r2SCAN meta-GGA run on ceria (CeO2) (space group Fm-3m), +1.5% uniaxial strain along [111] finished: volume = 13 Å^3/atom [expt.: unstrained CeO2 (Fm-3m): volume = 13.18 Å³/atom (298 K, diffraction)]
DFT-LDA run on WZrSe₂S₂ (space group P3m1, #156) (remark: doubtful) finished: electronic density of states near the Fermi level (within about 0.2 eV) = 0.177 states/eV per atom